| formula | symmetry | case | method | result | experimental value |
|---|---|---|---|---|---|
| ZrSnSSe<sub>3</sub> | P3m1, #156 | (0001) plane strained biaxially by -1% | PBE+D3(BJ) | relative change in the (0001) interplanar spacing 0.567 % | - |
| gamma-Si3N4 | Fd-3m | at 1.5 GPa | PBE | calculated lowest direct band-gap energy E<sub>dir</sub> 3.438 eV | Si3N4 (cubic spinel, Fd-3m) at ambient pressure: band gap = 4.8 eV (powder, soft X-ray absorption and emission spectroscopy) |
| wurtzite CuCl | P63mc | - | PBE | V/N 20 Å³ per atom | volume = 21.25 Å³/atom (diffraction) |
| Mg<sub>2</sub>SiO<sub>4</sub> | P-3m1, #164 | - | PBEsol | lowest ω<sub>opt</sub>(Γ) (< 0 if imaginary) 145.2 cm⁻¹ | - |